Crystal; Space group; Case; Theory; Result; experimental value
V₂Mn₃Ge₃; P6₃/mcm, no. 193; -; r2SCAN; upshift of the highest-wavenumber Raman line at 1% compressive linear strain 16.0 1/cm; -
MgZnO₂; I4₁/amd, no. 141; -; HSE06; calculated electronic band gap 3.76 eV; MgZnO2 (alloy, P63mc): band gap 4.5 eV (film)
Y₃SbTe₆; C2/m, no. 12; -; r2SCAN+rVV10; static dielectric constant 25.7; -
BaSnN2; R-3m; -; HSE06; calculated minimum direct energy gap 1.96 eV; -
NbGaSi; Cmcm, no. 63; spin-orbit: if heavy; r2SCAN; "phonon-limited resistivity at 300 K along the most conductive direction (r2SCAN, with any spin-orbit correction) 10.30 uOhm cm; ρ_max/ρ_min over directions (r2SCAN, SOC-corrected where applicable) 2.70; phonon contribution to the resistivity at 77 K from Ziman's formula with the r2SCAN functional and any spin-orbit coupling (SOC) correction 1.72 uOhm cm; relative increase in electron-phonon resistivity with temperature at 300 K in r²SCAN (spin-orbit correction included, if any) 0.397 % per K; Drude momentum relaxation time of electrons at 300 K in r2SCAN, with any spin-orbit coupling correction included 25.4 fs; unscreened plasma frequency (r2SCAN, spin-orbit corrected where applicable) 3.36 eV"; -
AlSb; P6₃mc, no. 186; -; r2SCAN+rVV10; "mass per unit volume 4.23 g/cm^3; formation energy with respect to competing phases -235 meV/atom; cohesive energy (E_coh) 3.50 eV/atom"; "AlSb (cubic, F-43m): density 4.26 g/cm³ (298 K); AlSb (zincblende, F-43m): cohesive energy 694 kJ/mol (298 K, atomization enthalpy from thermochemical data)"
GaGe2AsH2Cl2; P3m1; -; DD-r2SCANH with spin-orbit coupling; calculated electronic band gap 1.79 eV; -
Ba₂ZnMoO₆; Fm-3m, no. 225; -; r2SCAN+U; V/N 13.3 Å³ per atom; -